DFT results

compound	symmetry	functional	result	measured
Al4P3N	Amm2	MACE-MPA-0 (machine-learned potential)	polycrystalline shear modulus in the Voigt-Reuss-Hill approximation 44.26 GPa; aggregate Young's modulus Y (VRH) 115.4 GPa; VRH Poisson's ratio 0.304; empirical Vickers hardness estimate 6.683 GPa; longitudinal wave velocity of the polycrystalline aggregate 7.916 km/s; aggregate shear-wave velocity VS 4.202 km/s	-
orthorhombic HfZr2SiO8	C222	SevenNet-0 (machine-learned potential)	polycrystalline shear modulus in the Voigt-Reuss-Hill approximation 48.84 GPa; aggregate Young's modulus Y (VRH) 134.7 GPa; VRH Poisson's ratio 0.379; longitudinal wave velocity of the polycrystalline aggregate 6.780 km/s; aggregate shear-wave velocity VS 2.994 km/s; Debye temperature derived from elastic moduli 426.5 K	-
rhombohedral ordered InSe0.75S0.25	R3m	PET-OMat-S+D3(BJ) (machine-learned potential)	polycrystalline shear modulus in the Voigt-Reuss-Hill approximation 12.61 GPa; aggregate Young's modulus Y (VRH) 32.42 GPa; single-crystal elastic constant C11 63.28 GPa; single-crystal elastic constant C12 18.61 GPa; single-crystal elastic constant C13 11.56 GPa; single-crystal elastic constant C33 32.01 GPa	-
MgGeN2	P3m1	RPBE	polycrystalline shear modulus in the Voigt-Reuss-Hill approximation 62.50 GPa; aggregate Young's modulus Y (VRH) 157.7 GPa; single-crystal elastic constant C11 200.1 GPa; single-crystal elastic constant C12 75.98 GPa; single-crystal elastic constant C13 48.87 GPa; single-crystal elastic constant C33 242.9 GPa	-
MgSiN2	P3m1	GGA-PBE	polycrystalline shear modulus in the Voigt-Reuss-Hill approximation 82.14 GPa; aggregate Young's modulus Y (VRH) 208.3 GPa; single-crystal elastic constant C11 285.2 GPa; single-crystal elastic constant C12 103.7 GPa; single-crystal elastic constant C13 64.47 GPa	MgSiN2 (Pna21): shear modulus = 113 GPa (powder), Young's modulus = 281 GPa (powder)
orthorhombic Ga3P2As	Imm2	PBE+D3(BJ)	polycrystalline shear modulus in the Voigt-Reuss-Hill approximation 50.18 GPa; aggregate Young's modulus Y (VRH) 124.1 GPa; VRH Poisson's ratio 0.237; empirical Vickers hardness estimate 7.577 GPa; longitudinal wave velocity of the polycrystalline aggregate 5.674 km/s	-
cubic Li3SbS4	P-43m	PBEsol+D3(BJ)	polycrystalline shear modulus in the Voigt-Reuss-Hill approximation 6.29 GPa; aggregate Young's modulus Y (VRH) 15.86 GPa; single-crystal elastic constant C11 29.46 GPa; single-crystal elastic constant C12 1.89 GPa; single-crystal elastic constant C44 3.48 GPa	-
Pt	Fm-3m	EAM (force field)	polycrystalline shear modulus in the Voigt-Reuss-Hill approximation 62.15 GPa; aggregate Young's modulus Y (VRH) 173.6 GPa; single-crystal elastic constant C11 341.9 GPa; single-crystal elastic constant C12 250.1 GPa; single-crystal elastic constant C44 76.11 GPa; VRH Poisson's ratio 0.397	shear modulus = 61 GPa (polycrystal, 291 K, pure, cast), Young's modulus = 170 GPa (fcc), C11 = 346.7 GPa (single crystal, 300 K), C12 = 250.7 GPa (single crystal, 300 K), C44 = 76.5 GPa (single crystal, 300 K), Poisson's ratio = 0.39 (fcc, 293 K)